A sheet of HfZrP2ICl was studied in HSE03, where its calculated energy band gap equals 1.59 eV. Within HSE03, AgLaO2 (silver lanthanum oxide) (I41/amd, no. 141) is found to have a calculated energy band gap of 1.32 eV. Within PET-MAD-S 1.6 (machine-learned potential), ordered CsI0.5Br0.5 (P4/mmm, no. 123) is found to have a bulk modulus B0 of 13 GPa. B2 ScAg (Pm-3m) was studied in rev-vdW-DF2, where its mean atomic volume equals 19.9 Å^3/atom. In experiments on it, the volume is 19.86 Å³/atom (diffraction). Within WC, NbZrSi2O8 (I-4m2, no. 119) (remark: doubtful: it includes the strain energy of another functional's geometry) is found to have a ΔHf of -2.97 eV per atom. BeZnSeTe (P3m1, no. 156) was studied in GGA-PBE, where its direction-averaged hole mass mh (harmonic mean) equals 0.323 m_0, its shear modulus (VRH average) equals 32.39 GPa, its E_VRH equals 81.55 GPa, its C11 equals 101.5 GPa and its C12 equals 36.33 GPa. ordered InP0.5As0.5 (P3m1, no. 156) was studied in PBE0, where its calculated energy band gap equals 1.42 eV. Ru2CoNiAl4 intermetallic (R-3m, no. 166) was studied in GGA-PBEsol, where its density of states within about 0.2 eV of the Fermi energy equals 0.209 states/eV per atom.